DFT results

PET-OMat-S (machine-learned potential) run on TaNbCo6 [No. 123], Nb_Ta^{0} center, pure-element reservoirs, 32-atom supercell finished: formation energy = 0.37 eV
HSE06@PBE run on pyrite-type GeO2, (001) surface, 9.5 Å thick finished: calculated direct band gap = 3.641 eV [expt.: bulk GeO2 (rutile, P42/mnm): band gap 4.68 eV (10 K, optical absorption)]
r²SCAN+D3(BJ) run on Mo2S3Se [No. 11], Br_Se center, 1 of 4 replaced finished: lattice parameter along the a axis = 5.551 angstrom, b-axis length = 3.205 angstrom, c = 12.57 angstrom, mean dopant–neighbour distance over the 3 closest atoms = 2.652 angstrom, lattice volume change on a per-atom basis = 0.450 %
LAK run on CuPt-ordered InGaSb2 [No. 160] finished: calculated bandgap energy = 0.00 eV [expt.: Ga0.5In0.5Sb (alloy, F-43m): band gap 0.34 eV]
r2SCAN run on HfTi2N3 [No. 139] finished: lattice parameter along the a axis = 3.076 angstrom, c = 13.10 angstrom
PBEsol run on Zr3CN2 [No. 164], N_C^{0} center, 24 atoms/cell finished: mean outward NN displacement Δr around the defect = 0.008 angstrom, maximum change in position of a host atom = 0.021 angstrom
revPBE run on alpha-MnS, (001) surface, 20.4 Å thick (remark: not the ground state) finished: electron work function = 3.90 eV
PBEsol+D3 run on BeS2 [No. 66], Lu_Be center, 12.5% Lu-doped, under +4.5% (001) epitaxial strain (remark: doubtful) finished: total spin magnetic moment of the cell = 0.310 μB, maximum local spin moment = 0.022 μB
HSE06@PBE run on SnGeSb4Te8 [No. 10], isolated sheet, layer count 2 finished: ionization potential (IP) = 4.66 eV
PBE run on L12 Fe3Ge, (111) surface, 6.3 Å thick finished: specific surface energy = 1.54 J m-2
LAK run on ReWS3Se [No. 156] finished: magnetic moment per atom = 0.17 μ_B/atom
PBEsol run on TiPdSi2 [P21/m] finished: heat of formation = -0.56 eV atom⁻¹
PBEsol run on CoCuSi2 [Pmn21] finished: electronic DOS in a window of about ±0.2 eV centered on the Fermi energy = 0.352 states/eV per atom
PBEsol run on W3MoSTe7 [No. 6], isolated sheet, layer count 2 (remark: doubtful) finished: electron work function = 3.60 eV
AM05 run on YAl2N3 [No. 11], (100) surface, 11.1 Å thick finished: ionization potential (IP) = 2.36 eV
r2SCAN run on V2Pt5NiSi8 [No. 6] finished: electronic DOS in a window of about ±0.4 eV centered on the Fermi energy = 0.318 states/eV per atom, spin polarisation in the vicinity of the Fermi level = -13.66 %, maximum local spin moment = 1.518 μB